DFT results

Formula & Space group & Case & Theory & Remark & Result & experiment \\
\hline
In$_{3}$Al$_{3}$P$_{2}$Sb$_{4}$ & P1 & - & HSEsol & - & theoretical widest gap near the Fermi level 0.538 eV; theoretical gap between filled and empty levels 0.538 eV & - \\
CrRh$_{3}$ & Pm-3m & Pt-on-Rh substitution, with 16.7% platinum & PBEsol+DMFT & - & largest lasting moment of a d shell in the paramagnet 2.183 μB; largest instantaneous moment of a d shell 2.922 μB & - \\
Na$_{2}$HgF$_{4}$(001) surface & C2/m & 5.1 Å thick film & hybrid DFT (HSE06) & - & theoretical band gap 4.52 eV & - \\
Y$_{2}$Pd$_{6}$P$_{3}$ & P31m & neutral P self-interstitial, simulation box of 33 atoms & WC & - & density of states within about 0.4 eV of the Fermi level 0.416 states/eV per atom & - \\
Pt$_{2}$PdNi$_{3}$ & C2 & Co-on-Ni substitution (site 3 of 3), substituted fraction x = 1/18 & EV93 & - & density of states within about 0.4 eV of the Fermi level 1.304 states/eV per atom; spin polarisation near the Fermi level -57.13 %; net spin moment of the cell 20.84 μB; largest spin moment on one atom 1.929 μB & - \\
RhTe$_{6}$Br$_{3}$ & R-3c & - & DD-r2SCANH & - & theoretical widest gap near the Fermi level 1.780 eV; theoretical gap between filled and empty levels 1.780 eV & - \\
Fe (elemental iron) & Fm-3m & (111) facet, 5.9 Å thick film & DFT (r2SCAN) & doubtful & work function 4.76 eV & Fe (Im-3m): work function 4.81 eV ((111) face) \\
CoRh7Al8 & I4/mmm & close pair & optB88-vdW & doubtful: it includes the strain energy of another functional's geometry & interaction energy of the pair (negative for attraction) -0.049 eV & - \\
Co$_{2}$Cu$_{5}$(100) surface & Immm & 3.7 Å thick film & MS0 & - & theoretical band gap 0.00 eV & - \\
IrZn$_{8}$ & - & (100) thin film, t$_{film}$ ≈ 8 Å, surface ∥ parent {110}_cubic, outermost Zn → Cd & HISS+SOC & - & work function 3.92 eV & - \\
HfTi$_{3}$Ni$_{4}$Si$_{4}$ & P-43m & - & DFT (PBEsol) & - & theoretical band gap 0.74 eV & - \\
ThIrSi3 & I4mm & (100) surface, 8.5 Å film & hybrid DFT (HSE06) & - & work function 4.10 eV & - \\
ScHfZr$_{2}$N$_{4}$ & P2/m & neutral C interstitial defect, 32-site supercell, all Δμ = 0 relative to the elemental phases & r2SCAN+SOC & doubtful: it includes the strain energy of another functional's geometry & defect formation energy 4.39 eV & - \\
tetragonal YC2 & I4/mmm & Lu substituting for Y, 1 in 8 & DFT (LDA) & - & density of states within about 0.4 eV of the Fermi level 0.264 states/eV per atom & - \\
Ba$_{2}$HfSe$_{4}$(100) surface & I4/mmm & 7.7 Å thick film & HISS & - & theoretical band gap 1.88 eV & - \\
Sr2Ti2As2OF2 & I4/mmm & (100) surface, 6.0 Å film & hybrid DFT (HSE06) & doubtful: this k-mesh is coarse for a metal & work function 3.11 eV & - \\
LaIr$_{2}$GeSi & I4mm & neutral Ir-on-Si antisite defect, simulation box of 25 atoms & DFT (PBEsol) & - & density of states within about 0.4 eV of the Fermi level 0.431 states/eV per atom & - \\
clinopyroxene NaFeGe$_{2}$O$_{6}$(001) surface & - & 10.5 Å thick film & HISS & not the ground state & theoretical band gap 2.64 eV & - \\
Ca$_{3}$Mg$_{2}$Al & - & (110) thin film, ≈11 Å thick, Ca → Sr substitution at the outermost Ca sites & DFT (r2SCAN) & - & density of states within about 0.2 eV of the Fermi level 0.760 states/eV per atom & - \\
TiCo$_{2}$NiSi$_{2}$ & Pmn2$_{1}$ & - & DFT (r2SCAN) & - & volume 11.9 Å³ per atom & - \\
MgY$_{2}$S$_{3}$(10-10) surface & P-3m1 & 9.8 Å thick film & DFT (r2SCAN) & doubtful & density of states within about 0.2 eV of the Fermi level 0.426 states/eV per atom & - \\
Ca3Mg3In8 & C2/m & neutral Mg vacancy (next to 4 In and 4 Mg), 28-atom cell & r2SCAN+SOC & - & density of states within about 0.4 eV of the Fermi level 0.337 states/eV per atom & - \\
PbTi$_{2}$O$_{5}$ & Pmmn & - & hybrid DFT (HSE06) & - & volume 14.2 Å³ per atom & - \\
Al3Ga5N4P4 & P1 & - & DFT (PBEsol) & doubtful: it relaxed to a cell whose proportions differ from the given one's by over 8% & volume 15.1 Å³ per atom & - \\
RhAg3Zn4 & P4/mmm & (110) surface, 10.8 Å film & HISS & doubtful: it includes the strain energy of another functional's geometry & surface energy 1.22 J/m² & - \\
KMnSbI$_{6}$ & P312 & - & DFT (PBEsol) & - & energy of formation -0.79 eV per atom & - \\
TaW$_{4}$Ir$_{5}$(110) surface & P4/mmm & 7.8 Å thick film & DFT (PBEsol) & - & work function 4.88 eV & - \\
NaCl-type plutonium bismuthide(110) surface & - & 6.7 Å thick film & DFT (LDA) & not the ground state & density of states within about 0.2 eV of the Fermi level 6.039 states/eV per atom; spin polarisation near the Fermi level 92.41 %; largest spin moment on one atom 5.333 μB & - \\
Sr$_{2}$Ag$_{3}$In$_{6}$ & P-62m & - & DFT (r2SCAN) & - & theoretical band gap 0.00 eV & - \\
orthorhombic copper metagermanate & - & - & optB88-vdW & not the ground state; doubtful & largest spin moment on one atom 0.074 μB & - \\
RuIrPd(11-20) surface & P3m1 & 5.4 Å thick film & hybrid DFT (HSE06) & - & density of states within about 0.2 eV of the Fermi level 0.821 states/eV per atom & - \\
HfZrAg2 & P4mm & - & DFT (r2SCAN) & - & density of states within about 0.4 eV of the Fermi level 0.501 states/eV per atom & - \\